HSE06 run on FeGaIrTi in F4̄3m, No. 216 finished: calculated band gap Eg = 1.35 eV
PBEsol run on Fe₃Pt₃Ti₂ in Pmmm, No. 47 (remark: doubtful) finished: net magnetic moment μ = 0.68 μB per atom
MACE-MPA-0 (machine-learned potential) run on SnZr₃ in P6₃/mmc, No. 194 finished: mean atomic volume = 22.3 Å³/atom; vs experimental value: SnZr3 (Pm-3n): volume = 22.31 Å³/atom (diffraction)
HSE06 run on CoHfNiZr in Amm2, No. 38 finished: density of states within about 0.4 eV of the Fermi energy = 0.602 states/eV per atom
PBEsol run on Ca6S5 in C2/m finished: enthalpy of formation = -1.97 eV atom⁻¹
PBEsol run on Cd₂SSe₄Te in C2/m, No. 12, 2 + 2 superlattice finished: mean atomic volume = 23.9 Å³/atom
sX-LDA run on At₂Sn, 2D form, two layers, parallel, At over At finished: calculated smallest valence-to-conduction band gap at the same k-point = 2.164 eV
PBEsol run on Cl₂Eu₂FH in P4̄m2, No. 115, 1 + 1 superlattice finished: highest spin moment of any atom = 6.656 μ_B
LDA run on In2O, sheet (remark: doubtful: it includes the strain energy of another functional's geometry) finished: enthalpy of formation = -0.74 eV atom⁻¹
SevenNet-l3i5 (machine-learned potential) run on F₂La₂SSe in P2₁/m, No. 11, 2 + 2 superlattice finished: bulk modulus B0 = 90 GPa
AM05 run on CrW₃ in Immm, No. 71 finished: density of states within about 0.4 eV of the Fermi energy = 0.607 states/eV per atom
HSE06 run on MoWFe2Pt4 in P4/mmm, 2 + 2 superlattice finished: calculated band gap Eg = 0.00 eV
MS0 run on β-cristobalite-type GeO₂ in I4̄2d, No. 122 (remark: doubtful) finished: orientationally averaged effective hole mass (harmonic average) = 3.017 m_0
PET-MAD-S 1.6 (machine-learned potential) run on AlMo₄N₂Ru in P6̄m2, No. 187, 1 + 1 superlattice finished: bulk modulus B0 = 236 GPa
LDA run on O₃SrTi in Amm2, No. 38 (remark: doubtful) finished: orientationally averaged effective hole mass (harmonic average) = 1.110 m_0
r2SCAN run on HfNTiZn in P2/c, No. 13, 2 + 2 superlattice finished: mean atomic volume = 14.1 Å³/atom
r2SCAN run on HgSeSn in Cmme, No. 67 finished: reflectivity at 589 nm = 54.41 %, RI at 589 nm = 4.558, RI at 193 nm = 0.928, optical constant k at λ = 193 nm = 1.607
r2SCAN run on PdPtW in Imm2, No. 44 finished: mean atomic volume = 15.1 Å³/atom
PBEsol run on MoAs2 in P63/mmc finished: mean atomic volume = 18.7 Å³/atom; vs experimental value: MoAs2 (C2): volume = 16.77 Å³/atom (diffraction)
PET-OMat-S (machine-learned potential) run on CuLa₂Pd₂ in Cmmm, No. 65 finished: mean atomic volume = 23.5 Å³/atom
BEEF-vdW run on MoWCr10 in Pmmm, 1 + 1 superlattice (remark: doubtful: it includes the strain energy of another functional's geometry) finished: enthalpy of formation = 0.08 eV atom⁻¹
PBEsol run on AlGaN₄Sc₂ in Pm, No. 6, 2 + 2 superlattice finished: mean interatomic distance between aluminum and its 4 nearest neighbouring atoms = 1.921 angstrom, mean interatomic distance between gallium and its 4 nearest neighbouring atoms = 1.960 angstrom
r2SCAN run on AuCO₃ in R3̄c, No. 167 finished: density of states within about 0.4 eV of the Fermi energy = 0.507 states/eV per atom
PBEsol run on Hf₂RhRu in P4/mmm, No. 123, 3 + 3 superlattice finished: enthalpy of formation = -0.79 eV atom⁻¹
HSE06 run on CoGe₂NiZr₂ in P2₁/c, No. 14, 2 + 2 superlattice finished: mean atomic volume = 15.3 Å³/atom
LDA run on InNb₂Ta in P2/m, No. 10, 1 + 1 superlattice finished: density of states within about 0.4 eV of the Fermi energy = 0.737 states/eV per atom
PBEsol run on Al₂NbTi in P4/mmm, No. 123, 3 + 3 superlattice finished: calculated band gap Eg = 0.00 eV
LDA run on lautite (CuAsS) in Pnma (remark: doubtful: it includes the strain energy of another functional's geometry) finished: enthalpy of formation = -0.23 eV atom⁻¹; vs experimental value: formation enthalpy = -64.11 kJ/mol, or -0.2215 eV/atom (298 K, EMF with Cu+ solid electrolyte)
optB86b-vdW run on CoSe, 2D form finished: work function Φ = 4.53 eV
PBEsol run on hexagonal GaN finished: mean atomic volume = 11.4 Å³/atom; vs experimental value: volume = 11.52 Å³/atom (diffraction)
r2SCAN run on B₃NbTa in Amm2, No. 38, 1 + 1 superlattice finished: enthalpy of formation = -0.80 eV atom⁻¹
TPSS run on rutile-type CoF₂ finished: net magnetic moment μ = 1.00 μB per atom